DFT results

According to r2SCAN+rVV10, LiAl2O2N (space group Cmc21, no. 36) has a net magnetic moment μ of 0.00 μB per atom. According to r2SCAN+rVV10, cinnabar HgTe (space group P3121) has a shear modulus of 14 GPa and an elastic modulus of 36 GPa. As measured, HgTe (F-43m) has a shear modulus of 14.7 GPa and a Young's modulus of 39.4 GPa (290 K, Hill average from single-crystal stiffnesses). According to r2SCAN+rVV10, the (20-1) surface of Rb2VSe3 (space group C2/m) has a specific surface energy of 0.26 J m-2. At the r2SCAN level, the (20-21) surface plane of RePt (space group P-6m2, no. 187) shows a specific surface energy of 2.66 J m-2. At the HSE06 level, FrDySe2 (space group R-3m) (remark: 4f levels left out) shows a theoretical minimum vertical gap between the valence and conduction bands of 2.93 eV and a theoretical band gap with SOC of 2.37 eV. According to r2SCAN+rVV10, La3RhTe3 (space group I4132, no. 214) has a theoretical Eg of 0.96 eV. At the r2SCAN level, the (010) surface plane of Ca3Au (space group Pnma, no. 62) shows a specific surface energy of 0.53 J m-2. At the r2SCAN level, ScHf2N (space group P-3m1, no. 164) shows a net magnetic moment μ of 0.00 μB per atom. At the r2SCAN level, Y5SiSe4 (space group Immm, no. 71) shows an E_form of -1.85 eV atom⁻¹. According to r2SCAN, A15 trimolybdenum silicide (slab: large) (remark: +0.98 eV on another face) has a carbon adsorption energy calculated with the r²SCAN functional of 1.70 eV. At the PBEsol level, BiAs3O6 (space group P4332, no. 212) shows a ρ_calc of 5.32 g cm⁻³ and an E_hull (compound itself excluded from the hull) of 31 meV atom⁻¹. According to r2SCAN+U+rVV10, CuMgO2 (space group Cmme, no. 67) has a K0 of 170 GPa.